Computed values

Q: What does r²SCAN give for orthorhombic Sc3AlC4 (Immm)?
A: The mean atomic volume is 11.6 Å³/atom.

Task: estimate the r²SCAN result for monoclinic Ni8Ga2Sb (C2/m).
Answer: mean atomic volume 11.8 Å³/atom

Task: estimate the r²SCAN result for tetragonal Pd6AgAl (P4/mmm).
Answer: mean atomic volume 15.0 Å³/atom

Q: What does r²SCAN give for hexagonal ScPt2Sn (P63/mmc)?
A: The mean atomic volume is 18.6 Å³/atom.
Measurements on ScPt2Sn (Fm-3m) find a volume of 17.28 Å³/atom (diffraction).

Q: What does r2SCAN+rVV10 give for Ca3YSe4 (Cmmm)?
A: The mean atomic volume is 25.0 Å³/atom.

Q: What does r²SCAN give for cubic HfGa7 (Fm-3m)?
A: The mean atomic volume is 17.4 Å³/atom.

Q: What does r2SCAN+U give for monoclinic Mn2ZrO6 (C2/m)?
A: The mean atomic volume is 10.9 Å³/atom.

Task: estimate the r²SCAN result for orthorhombic HfFe2Al10 (Cmcm).
Answer: mean atomic volume 14.7 Å³/atom

Q: What does r²SCAN give for hexagonal Rh2Sn3 (P63/mmc)?
A: The mean atomic volume is 20.4 Å³/atom.

Task: estimate the r²SCAN result for monoclinic MgPd6Au2 (C2/m).
Answer: mean atomic volume 15.6 Å³/atom

Task: estimate the r2SCAN+rVV10 result for orthorhombic Tl3I2Br (Immm).
Answer: mean atomic volume 40.0 Å³/atom

Task: estimate the r²SCAN result for cubic HfNi7 (Fm-3m).
Answer: mean atomic volume 11.6 Å³/atom